Calculated properties

compound; space group; system; measured; functional; remark; result
MoHfCN; R3m, rhombohedral; -; -; vdW-DF-cx; doubtful: it includes the strain energy of another functional's geometry; ΔEf -1.01 eV per atom
Ti4C3N; R-3m, rhombohedral; -; -; GGA-PBE; -; "unit cell dimension a 3.051 Å; unit-cell edge length c 29.87 Å; mass per unit volume 4.995 g/cm^3; ⟨dNN⟩ 2.140 Å; d_min(C–first shell) 2.124 Å; longest C bond length in the first coordination shell 2.183 Å"
α-copper indium selenide; -; (001) biaxial strain, ε = +2%; unstrained CuInSe2 (I-42d): volume 24.30 Å³/atom (293 K, diffraction); SevenNet-l3i5 (machine-learned potential); -; V/N 25.7 Å³ per atom
SnSi2C3; P3m1, trigonal; -; -; GGA-PBE; -; average DOS within approximately ±0.2 eV of the Fermi level 0.294 states/eV per atom